Within MACE-MPA-0 (machine-learned potential), Ti3MoCo2Si2Ge in Imm2 is found to have a volume of 13.9 Å³ per atom.
Within HSE06, MgBePb2P4 in I-4 is found to have a volume of 23.2 Å³ per atom.
CdAl2C in P63/mmc was studied in r²SCAN, where its volume equals 14.4 Å³ per atom.
Within PBEsol, LiPbBr3 in Pm-3m is found to have a volume of 39.5 Å³ per atom.
Within r²SCAN, Mo3Pt5 in P4/mmm is found to have a volume of 15.2 Å³ per atom.
In experiments on PdGa (P213), the volume is 14.68 Å³/atom (295 K, diffraction). PdGa in Pnma was studied in r²SCAN (remark: doubtful: it relaxed to a cell whose proportions differ from the given one's by over 8%), where its volume equals 15.7 Å³ per atom.
Li2KICl2 in I-42m was studied in PBEsol, where its volume equals 26.0 Å³ per atom.
Within SevenNet-l3i5+D3(BJ) (machine-learned potential), C46H26Br6N8O12 in P-1 (at 1.5 GPa) is found to have a volume of 10.1 Å³ per atom.
FrCsPtH2 in P4/nmm was studied in HSE06, where its volume equals 27.8 Å³ per atom.
Pt2Pd8MgInGe2 in I4/mmm was studied in PBEsol, where its volume equals 15.7 Å³ per atom.
Hf2Ni3CuGa2 in P3m1 was studied in PBEsol, where its volume equals 14.1 Å³ per atom.
Within PBEsol, BaSrPt2Pb6 in Amm2 is found to have a volume of 28.9 Å³ per atom.
Within HSE06, TaNi2Al5 in I4/mmm (at 6 GPa) is found to have a volume of 13.3 Å³ per atom.
CuBS2 in P21 (+0.75% uniaxial strain along [001]) was studied in r²SCAN, where its volume equals 15.8 Å³ per atom.
Pt3Se2 in R32 was studied in PBEsol, where its volume equals 18.5 Å³ per atom.
Co6CdHg2Si3 in Cmmm was studied in PBEsol, where its volume equals 12.4 Å³ per atom.
Within MACE-MPA-0 (machine-learned potential), LuFeGe2 in Cmcm (-3% biaxial strain in the (001) plane) is found to have a volume of 17.5 Å³ per atom.
Within HSE06, Ti5Ru6Al in Immm is found to have a volume of 14.1 Å³ per atom.
Within MACE-MPA-0 (machine-learned potential), Cs3MoO3H3 in R3 (+2% uniaxial strain along [1-100]) is found to have a volume of 21.6 Å³ per atom.
Within r²SCAN, Fe3AlInSi3 in P-1 (-2% biaxial strain in the (001) plane) is found to have a volume of 12.5 Å³ per atom.
In the lab, C36H22Br3N10 (P-1) shows a volume of 12.88 Å³/atom (293 K, diffraction). Within rVV10, C36H22Br3N10 in P-1 (remark: doubtful) is found to have a volume of 11.8 Å³ per atom.
Within PBEsol, MgCoCuZn in Pmmm is found to have a volume of 12.6 Å³ per atom.
Sr2IrCu in R3m was studied in r²SCAN, where its volume equals 31.2 Å³ per atom.
Within LDA, MoIr3Al2 in P4/mmm is found to have a volume of 13.5 Å³ per atom.